crystal; experimental value; method; volume [Å³/atom]
cubic BP; volume 11.77 Å³/atom (diffraction); GFN1-xTB (tight binding); 12.0